{"formula": "Ag2HgCl2F2", "sg": "C2/m", "xc": "r2SCAN shifted to the HSE06 gap", "n (λ = 589 nm, E at 47° to c)": 1.94, "refractive index at 589 nm for light polarized at 22° to a": 2.20, "index of refraction for b-polarized light (589 nm)": 2.23}
{"formula": "Au(O2)F", "sg": "#20", "xc": "r2SCAN+rVV10 shifted to the HSE06 gap", "refractive index n along [100] at λ = 589 nm": 3.83, "index of refraction for b-polarized light (589 nm)": 2.94, "refractive index for 589 nm light polarised parallel to the c-axis": 3.26}
{"formula": "Rb2AuBr7", "sg": "#139", "xc": "r2SCAN+rVV10 shifted to the HSE06 gap", "ordinary-ray index of refraction at a wavelength of 589 nm": 3.47, "refractive index for 589 nm light polarised parallel to the c-axis": 3.35}
{"formula": "YFeSbO6", "sg": "P312", "xc": "r2SCAN+U shifted to the HSE06 gap", "ordinary-ray index of refraction at a wavelength of 589 nm": 2.93, "refractive index for 589 nm light polarised parallel to the c-axis": 2.46}
{"formula": "Ca3Sm2PuN6", "sg": "#12", "xc": "r2SCAN shifted to the HSE06 gap", "index of refraction for b-polarized light (589 nm)": 2.88, "refractive index at 589 nm approximately along c*": 2.80, "refractive index at 589 nm for light polarized at 3° to a": 3.14}
{"formula": "LaLuCu2O2S2", "sg": "#99", "xc": "r2SCAN shifted to the HSE06 gap", "ordinary-ray index of refraction at a wavelength of 589 nm": 2.75, "refractive index for 589 nm light polarised parallel to the c-axis": 2.58}
{"formula": "Ba4Ta2O9", "sg": "#15", "xc": "r2SCAN shifted to the HSE06 gap", "refractive index at 589 nm approximately along c*": 1.99, "refractive index at 589 nm for light polarized at 7° to a": 2.02, "index of refraction for b-polarized light (589 nm)": 2.03}
{"formula": "NiV3O8", "sg": "#5", "xc": "r2SCAN+U shifted to the HSE06 gap", "index of refraction for b-polarized light (589 nm)": 2.03, "n (λ = 589 nm, E at 22° to c)": 2.03, "refractive index at 589 nm for light polarized at 19° to a": 2.11}
{"formula": "CeSi3N5", "sg": "P212121", "xc": "r2SCAN shifted to the HSE06 gap", "refractive index n along [100] at λ = 589 nm": 2.03, "index of refraction for b-polarized light (589 nm)": 2.02, "refractive index for 589 nm light polarised parallel to the c-axis": 2.02}
{"formula": "RbGa3", "sg": "#119", "xc": "r2SCAN shifted to the HSE06 gap", "ordinary-ray index of refraction at a wavelength of 589 nm": 4.13, "refractive index for 589 nm light polarised parallel to the c-axis": 5.79}
{"formula": "TlWBr3Cl3", "sg": "#8", "xc": "r2SCAN+U+rVV10 shifted to the HSE06 gap", "n (λ = 589 nm, E at 37° to c)": 2.16, "refractive index at 589 nm in a direction 26° from the b axis": 2.55, "refractive index at 589 nm for light polarized at 15° to a": 3.08}
{"formula": "MgH2Cl2", "sg": "C2/m", "xc": "r2SCAN+rVV10 shifted to the HSE06 gap", "n (λ = 589 nm, E at 13° to c)": 1.57, "index of refraction for b-polarized light (589 nm)": 1.59, "refractive index at 589 nm for light polarized at 14° to a": 1.62}
{"formula": "scheelite-type SrMoO4", "experimental value": "refractive index 1.9064 (at 600 nm, in the basal plane, minimum deviation in a prism), refractive index 1.911 (at 600 nm, along c, minimum deviation in a prism)", "xc": "r2SCAN shifted to the HSE06 gap", "ordinary-ray index of refraction at a wavelength of 589 nm": 2.04, "refractive index for 589 nm light polarised parallel to the c-axis": 1.99}
{"formula": "HgPdF5", "sg": "C2/c", "xc": "r2SCAN shifted to the HSE06 gap", "index of refraction for b-polarized light (589 nm)": 1.94, "principal refractive index at 589 nm (axis close to the bc-plane normal)": 2.07, "n (λ = 589 nm, E at 3° to c)": 2.93}
{"formula": "NiTaO4", "sg": "#109", "xc": "r2SCAN+U shifted to the HSE06 gap", "ordinary-ray index of refraction at a wavelength of 589 nm": 3.92, "refractive index for 589 nm light polarised parallel to the c-axis": 3.74}
{"formula": "CsSrRuCl6", "sg": "#149", "xc": "r2SCAN+rVV10 shifted to the HSE06 gap", "ordinary-ray index of refraction at a wavelength of 589 nm": 1.75, "refractive index for 589 nm light polarised parallel to the c-axis": 1.72}
{"formula": "Na2MgPuS4", "sg": "P2/m", "xc": "r2SCAN shifted to the HSE06 gap", "n (λ = 589 nm, E at 40° to c)": 2.35, "index of refraction for b-polarized light (589 nm)": 2.61, "refractive index at 589 nm for light polarized at 21° to a": 2.70}
{"formula": "C18H22CuN4O8S2", "sg": "#2", "xc": "r2SCAN+rVV10 shifted to the HSE06 gap", "n (λ = 589 nm, E at 46° to c)": 1.61, "refractive index at 589 nm in a direction 29° from the b axis": 1.90, "refractive index at 589 nm for light polarized at 37° to a": 1.92}
{"formula": "PbIn2PaCl8", "sg": "#10", "xc": "r2SCAN+rVV10 shifted to the HSE06 gap", "n (λ = 589 nm, E at 28° to c)": 1.84, "index of refraction for b-polarized light (589 nm)": 1.93, "refractive index at 589 nm for light polarized at 40° to a": 1.96}
{"formula": "C20H20Br4I2N4", "sg": "P-1", "xc": "r2SCAN+rVV10 shifted to the HSE06 gap", "n (λ = 589 nm, E at 3° to c)": 1.77, "refractive index at 589 nm for light polarized at 19° to a": 1.89, "refractive index at 589 nm in a direction 42° from the b axis": 2.23}
{"formula": "RbCaLaCl6", "sg": "P-31c", "xc": "r2SCAN+rVV10 shifted to the HSE06 gap", "ordinary-ray index of refraction at a wavelength of 589 nm": 1.63, "refractive index for 589 nm light polarised parallel to the c-axis": 1.61}
{"formula": "K2CaYbSb2", "sg": "P-4m2", "xc": "r2SCAN+rVV10 shifted to the HSE06 gap", "ordinary-ray index of refraction at a wavelength of 589 nm": 2.63, "refractive index for 589 nm light polarised parallel to the c-axis": 2.47}
{"formula": "AmTa2O7", "sg": "C2/m", "xc": "r2SCAN shifted to the HSE06 gap", "n (λ = 589 nm, E at 48° to c)": 2.39, "refractive index at 589 nm for light polarized at 41° to a": 2.70, "index of refraction for b-polarized light (589 nm)": 2.93}
{"formula": "KCu2TcBr8", "sg": "#2", "xc": "r2SCAN+rVV10 shifted to the HSE06 gap", "n (λ = 589 nm, E at 24° to c)": 1.86, "refractive index at 589 nm in a direction 31° from the b axis": 2.09, "refractive index at 589 nm for light polarized at 34° to a": 2.59}
{"formula": "C10H20N2O2", "sg": "P-1", "xc": "r2SCAN+rVV10 shifted to the HSE06 gap", "refractive index at 589 nm for light polarized at 47° to a": 1.52, "n (λ = 589 nm, E at 38° to c)": 1.62, "refractive index at 589 nm in a direction 33° from the b axis": 1.65}
{"formula": "C20H32CoN6O12", "sg": "#2", "xc": "r2SCAN+rVV10 shifted to the HSE06 gap", "n (λ = 589 nm, E at 32° to c)": 1.51, "refractive index at 589 nm in a direction 32° from the b axis": 1.82, "refractive index at 589 nm for light polarized at 53° to a": 2.07}
{"formula": "CsHoBeS3", "sg": "#63", "xc": "r2SCAN+rVV10 shifted to the HSE06 gap", "refractive index n along [100] at λ = 589 nm": 2.24, "index of refraction for b-polarized light (589 nm)": 2.13, "refractive index for 589 nm light polarised parallel to the c-axis": 2.23}
{"formula": "Ac(NO3)2Br", "sg": "#15", "xc": "r2SCAN shifted to the HSE06 gap", "index of refraction for b-polarized light (589 nm)": 1.78, "refractive index at 589 nm for light polarized at 40° to a": 1.79, "n (λ = 589 nm, E at 35° to c)": 1.83}
{"formula": "TlFeTiS3", "sg": "#2", "xc": "r2SCAN shifted to the HSE06 gap", "n (λ = 589 nm, E at 24° to c)": 3.08, "refractive index at 589 nm in a direction 13° from the b axis": 3.25, "refractive index at 589 nm for light polarized at 17° to a": 3.46}
{"formula": "KLaSiO4", "sg": "#62", "experimental value": "KLaSiO4 (hexagonal): refractive index 1.867 (at 589 nm, in the basal plane), refractive index 1.84 (at 589 nm, along c)", "xc": "r2SCAN shifted to the HSE06 gap", "refractive index n along [100] at λ = 589 nm": 1.80, "index of refraction for b-polarized light (589 nm)": 1.77, "refractive index for 589 nm light polarised parallel to the c-axis": 1.79}
{"formula": "Dy2Te4O11", "sg": "#15", "xc": "r2SCAN shifted to the HSE06 gap", "n (λ = 589 nm, E at 46° to c)": 2.00, "index of refraction for b-polarized light (589 nm)": 2.15, "refractive index at 589 nm for light polarized at 30° to a": 2.26}
{"formula": "Zn(N3)2", "sg": "#5", "xc": "r2SCAN shifted to the HSE06 gap", "refractive index n along [100] at λ = 589 nm": 1.57, "index of refraction for b-polarized light (589 nm)": 1.82, "index of refraction at 589 nm for light polarized perpendicular to the ab-plane": 2.26}